Computed values

[r2SCAN+U] NiMg6O8 [Fm-3m]: share of the heat-carrying phonons' scattering that is by four-phonon collisions at 300 K by the Boltzmann equation in r2SCAN+U = 4.0 %
[r²SCAN] Pd4Cr [I4/m]: formation energy = -0.1 eV per atom
[r²SCAN] CrWV4 [Cmmm]: density = 8.95 g/cm³, energy above competing phases = 35 meV/atom, cohesive energy = 5.02 eV/atom, states at Fermi level = 0.89 per eV per atom
[HSE06] ZnIn2SnO6 [Ibca], temperature: 300: lattice thermal conductivity along c at 300 K by the Boltzmann equation in HSE06 = 5.26 W/(m K)
[r2SCAN+U] Li2Mg5Si4O14 [P-1], no spin: shear modulus = 57.5 GPa, Young's modulus = 141 GPa
[r2SCAN, with PBEsol+U's ε∞] MgMnTe2 [I-42d]: highest vibration at Γ, with the longitudinal shift = 269 cm⁻¹, static birefringence = 0
[r²SCAN] LiCN (lithium cyanide) [Pnma]: volume = 17 Å³ per atom [expt.: volume 17.69 Å³/atom (diffraction)]
[r²SCAN] V3B2 [P4/mbm]: resistivity times mean free path = 14.1 10⁻¹⁶ Ω m², resistivity times mean free path, along the best axis = 10.7 10⁻¹⁶ Ω m², resistivity times mean free path, along the worst axis = 16.7 10⁻¹⁶ Ω m², spin polarisation of the current, negative for the minority spin = 0.00 %
[DD-r2SCANH with spin-orbit coupling] Zn2HgTe3 [Cc]: calculated band gap = 1.3 eV
[vdW-DF-cx] Hf3Se2 [P63/mmc]: formation energy = -1.0 eV per atom
[r2SCAN+U] post-perovskite Fe2O3 [Cmcm]: net magnetic moment = 0.0 μB per atom [expt.: Fe2O3 (γ): saturation moment per atom 0.472 μB (4.2 K)]
[r²SCAN] Zr4MgO9 [C2/m]: bulk modulus = 171 GPa
[r2SCAN+rVV10] Sc3SbTe2 [P-3m1]: net magnetic moment = 0.0 μB per atom
[r²SCAN] Al5Sb3Te3(132) slab [Pmm2]: surface energy = 0.5 J/m²
[r2SCAN+rVV10] HgCd2Se2S [Cmc21]: net magnetic moment = 0.0 μB per atom
[r²SCAN] Zr3Fe8Sn [R3m]: density = 7.84 g/cm³, energy above competing phases = 36 meV/atom, cohesive energy = 4.99 eV/atom, states at Fermi level = 0.37 per eV per atom
[MPB, on r2SCAN with the gap of HSE06] LaNa3O3 [Pm-3m]: shortest wavelength at which a waveguide's dispersion is anomalous = 990 nm
[r2SCAN+U] CuPO4 [C2/c]: share of the heat-carrying phonons' scattering that is by four-phonon collisions at 300 K by the Boltzmann equation in r2SCAN+U = 11.3 %
[r²SCAN] Sn2Te5 [C2/m]: density = 6.26 g/cm³, energy above competing phases = 74 meV/atom, cohesive energy = 2.63 eV/atom, states at Fermi level = 0.33 per eV per atom
[r²SCAN] Au5Ca4Ge3 [P-6m2]: formation energy = -0.7 eV per atom
[r²SCAN] Ca2Pt7HgP3 [I-4m2]: formation energy = -0.8 eV per atom
[r2SCAN+U] BaMo4O16P2 [I-42m]: bulk modulus = 62 GPa
[RPBE against the same mixture relaxed again] Co5LaGe3 [Cmcm], compare: mixture: energy in RPBE above the mixture of its competing phases = 41 meV per atom
[PBEsol] rock salt scandium arsenide: bulk modulus = 93 GPa
[r²SCAN] In2Cu2SiS6 [Cc]: bulk modulus = 48 GPa
[the Boltzmann equation for a metal (on r2SCAN's electron-phonon coupling, with PBEsol's spin-orbit correction)] InTe (indium monotelluride) [Fm-3m]: mean free path of electrons at 300 K in r2SCAN, with any correction for spin-orbit coupling = 5.2 nm, phonon-limited resistivity at 300 K in r2SCAN, with any correction for spin-orbit coupling = 24.54 μΩ cm, resistivity at 300 K of a square wire 8 nm wide in r2SCAN, with any correction for spin-orbit coupling = 34.8 μΩ cm, Drude lifetime of the electrons at 300 K in r2SCAN, with any correction for spin-orbit coupling = 4.6 fs, ratio of the highest to the lowest resistivity by direction in r2SCAN, with any correction for spin-orbit coupling = 1.00, phonon-limited resistivity at 300 K along the best direction in r2SCAN, with any correction for spin-orbit coupling = 24.54 μΩ cm
[linear response in r2SCAN] InBa [Cmcm]: electron-phonon coupling λ = 0.27
[r²SCAN] ZnCu2GeSe2S2(120) slab [Pmn21]: surface energy = 0.3 J/m²
[r²SCAN] Ti3AlRbO8(010) slab [Cm]: surface energy = 1.5 J/m²
[r2SCAN+rVV10] Al2BiNdO6(11-20) slab [R3]: surface energy = 1.8 J/m²
[r²SCAN] Al2Cu4Li3 [P-3m1]: net magnetic moment = 0.0 μB per atom
[PBEsol] CdAg4Sr(11-20) slab [P-6m2]: work function = 3.7 eV